Calculated properties

Calculations on ordered AlAs$_{0.25}$P$_{0.75}$ (space group P$\bar{4}$3m) (+1.5% biaxial strain in the (111) plane, other dimensions held) with PBEsol (remark: without LO-TO splitting) yield a highest zone-center phonon of 411 cm⁻¹.
Calculations on Ba$_{3}$TaTi$_{2}$O$_{9}$ (space group P4/mmm) with SevenNet-l3i5 (machine-learned potential) (remark: without LO-TO splitting) yield a highest zone-center phonon of 586 cm⁻¹.
With PBE, we obtain for TiCo$_{2}$Al (space group P4/mmm) (-2.4% uniaxial strain along [001]) (remark: without LO-TO splitting) a highest zone-center phonon of 413 cm⁻¹.
Calculations on wurtzite CdTe (space group P63mc) with TPSS (remark: without LO-TO splitting) yield a highest zone-center phonon of 134 cm⁻¹. Experiment gives CdTe (F-43m) a highest zone-centre phonon of 141 cm⁻¹ (Raman scattering).
Calculations on MgAl$_{2}$ (space group Fd$\bar{3}$m) (-0.75% biaxial strain in the (001) plane) with PBEsol (remark: without LO-TO splitting) yield a highest zone-center phonon of 445 cm⁻¹.
Calculations on ZnCl$_{2}$ (space group R$\bar{3}$m) with PBE+D3(BJ) (remark: without LO-TO splitting) yield a highest zone-center phonon of 253 cm⁻¹.
Calculations on ordered Ta$_{0.25}$Nb$_{0.75}$P (space group C2) with PET-OMAD-S (machine-learned potential) (remark: without LO-TO splitting) yield a highest zone-center phonon of 391 cm⁻¹.
With PBEsol, we obtain for PbSi$_{2}$C$_{3}$ (space group P3m1) (at 6 GPa) (remark: without LO-TO splitting) a highest zone-center phonon of 903 cm⁻¹.
With SevenNet-l3i5 (machine-learned potential), we obtain for InAl4P5 (space group R3m) (remark: without LO-TO splitting) a highest zone-center phonon of 419 cm⁻¹.
Calculations on Cd$_{2}$BeSe$_{3}$ (space group P3m1) with PBEsol (remark: without LO-TO splitting) yield a highest zone-center phonon of 519 cm⁻¹.
With PBEsol, we obtain for Sc$_{2}$Si$_{2}$O$_{7}$ (space group P2$_{1}$/m) (remark: without LO-TO splitting) a highest zone-center phonon of 1035 cm⁻¹.
Calculations on HfC (space group Fm$\bar{3}$m) (on the lattice of NbC) with SCAN (remark: without LO-TO splitting) yield a highest zone-center phonon of 507 cm⁻¹.
With PBEsol, we obtain for GeSi3 (space group P3m1) (remark: without LO-TO splitting) a highest zone-center phonon of 489 cm⁻¹. As measured, Si0.75Ge0.25 (diamond-type random alloy, Fd-3m) has a highest zone-centre phonon of 502 cm⁻¹ (film, 300 K, Raman scattering).
Calculations on Cd4Hg2SSe5 (space group P3m1) with PBE+D3 (remark: without LO-TO splitting) yield a highest zone-center phonon of 255 cm⁻¹.
With PET-MAD-S 1.6 (machine-learned potential), we obtain for TiSi (space group Cmmm) (-2.4% uniaxial strain along [001]) (remark: without LO-TO splitting) a highest zone-center phonon of 382 cm⁻¹.
With SevenNet-l3i5+D3(BJ) (machine-learned potential), we obtain for BaSrZr2O6 (space group Amm2) (remark: without LO-TO splitting) a highest zone-center phonon of 746 cm⁻¹.